Calculated properties

Al6 In1 Sb7 (space group R3m, rhombohedral) by GGA-PBE → mean atomic volume 31.1 Å^3/atom
WC-type NbN (space group P-6m2, hexagonal), (0001) plane strained biaxially by +1.5% by SCAN → mean atomic volume 11.0 Å^3/atom [experiment: unstrained NbN (P-6m2): volume = 10.44 Å³/atom (diffraction)]
Pb1 S1 Zr1 (space group P4/nmm, tetragonal), (001) plane strained biaxially by -3% by GGA-PBE → mean atomic volume 21.7 Å^3/atom
GeSi7 (space group P-43m), -3.6% biaxial strain in the (001) plane by GGA-PBE → mean atomic volume 19.9 Å^3/atom
S2 Te2 W1 Zr1 (space group Pm, monoclinic) by DFT-LDA → mean atomic volume 22.9 Å^3/atom
S2 Se2 Ti1 W1 (space group P3m1, trigonal), at p = 3 GPa by vdW-DF-cx → mean atomic volume 18.3 Å^3/atom
B4 N3 Sb1 (space group Pmm2, orthorhombic) by GFN1-xTB (tight binding) → mean atomic volume 8.4 Å^3/atom
Cs1 Rb3 Se6 (space group Cm, monoclinic), (001) plane strained biaxially by -3% by GGA-PBEsol → mean atomic volume 32.1 Å^3/atom
MoMn (space group Cmmm) by DFT-LDA → mean atomic volume 12.8 Å^3/atom
C2 Sb1 V1 (space group P6₃mc, hexagonal) by PET-MAD-S 1.6 (machine-learned potential) → mean atomic volume 13.9 Å^3/atom
Na4VFe3O8 (space group C2/m) by PBE+U → mean atomic volume 11.0 Å^3/atom
Nb1 Si4 Ti1 W2 (space group Pmm2, orthorhombic), +1% [010] uniaxial strain by r²SCAN → mean atomic volume 15.0 Å^3/atom
Hf2 O8 Ti1 Zr1 (space group C222, orthorhombic), (001) plane strained biaxially by +1.5% by GGA-PBEsol → mean atomic volume 13.5 Å^3/atom
Al4 Pt1 (space group Ccce, orthorhombic) by r²SCAN → mean atomic volume 17.5 Å^3/atom
Li2Pd (space group P6/mmm) by GGA-PBEsol → mean atomic volume 13.5 Å^3/atom [experiment: volume = 14.09 Å³/atom (diffraction)]
Ga1 S3 Y1 (space group R3c, rhombohedral), at p = 0.5 GPa by BLYP → mean atomic volume 25.9 Å^3/atom